compound; symmetry; functional; remark; magnetic moment per atom [Bohr magnetons per atom]; observed
Na2Ta2V2O11; R-3m; r2SCAN+U; -; 0.00; -
GdPt2Ga5; Immm, orthorhombic; DFT (r2SCAN); the magnetic order is undecided; 0.00; -
Ru2ZnSi2; I4/mmm, tetragonal; DFT (r2SCAN); -; 0.00; -
Zr2Mn4BeN2; I4mm, tetragonal; r2SCAN+rVV10; -; 0.03; -
SrPb3; Pm-3m; r2SCAN+rVV10; -; 0.00; -
FrCaI3; Cmcm, orthorhombic; r2SCAN+rVV10; -; 0.00; -
Tl2Hf2O5; C2/m, monoclinic; hybrid DFT (HSE06); -; 0.00; -
lutetium hafnate (Lu2Hf2O7); C2/m, monoclinic; hybrid DFT (HSE06); -; 0.00; -
ThSbTe; I4/mmm, tetragonal; r2SCAN+rVV10; -; 0.00; -
LiTiF4; I41/a, tetragonal; DFT (r2SCAN); -; 0.17; -
NaCl-type neodymium antimonide; -; DFT (r2SCAN); 4f moments left out; 0.00; saturation moment per atom 1.405 μB (single crystal, in a saturating field, 1.8 K, high-field magnetization)
La3Ag3Bi4; I-43d, cubic; DFT-PBE; -; 0.00; -
LiSr2TiN3; P4/nmm, tetragonal; DFT (r2SCAN); -; 0.00; -
orthorhombic lanthanum gallate; -; hybrid DFT (HSE06); -; 0.00; -
phosphorus tetroxide (P4O8); C2/c, monoclinic; HSE06+D3; -; 0.00; -
Li5Mn2BiN2; Cmcm, orthorhombic; DFT (r2SCAN); -; 0.00; -
TlBeF4; P-3, trigonal; DFT (r2SCAN); -; 0.00; -
Fe2Pd3Pt3; Pmmm, orthorhombic; DFT-PBE; -; 0.00; -
BeF2; P6222; DFT (r2SCAN); -; 0.00; -
Hg2CoSe3; P-4m2, tetragonal; DFT (r2SCAN); -; 0.00; -
Tl2NiVCl6; Fm-3m, cubic; r2SCAN+rVV10; -; 0.50; -
As2O3; P41212; r2SCAN+D4; -; 0.00; -
Ba2LaBiO6; R-3; DFT (r2SCAN); -; 0.00; -
NaLi4F5; I4/m, tetragonal; hybrid DFT (HSE06); -; 0.00; -
β-platinum(II) iodide; P21/c, monoclinic; r2SCAN+D4; -; 0.00; -
KGdCu2As2; P-3m1, trigonal; DFT (r2SCAN); -; 1.17; -
RbTiMo2O8; P-3m1, trigonal; DFT (r2SCAN); the magnetic order is undecided; 0.08; -
Ta3Mn8Al5; I4/mmm, tetragonal; DFT (r2SCAN); -; 1.33; -
Tl2Sn2S3; C2/c, monoclinic; DFT (r2SCAN); -; 0.00; -
BGGSe (BaGa2GeSe6); P1, triclinic; r2SCANh; -; 0.00; -
ZrRe3B4; P63/m, hexagonal; DFT-PBE; -; 0.00; -
PbCuTeO4; Cc, monoclinic; r2SCAN+rVV10; -; 0.00; -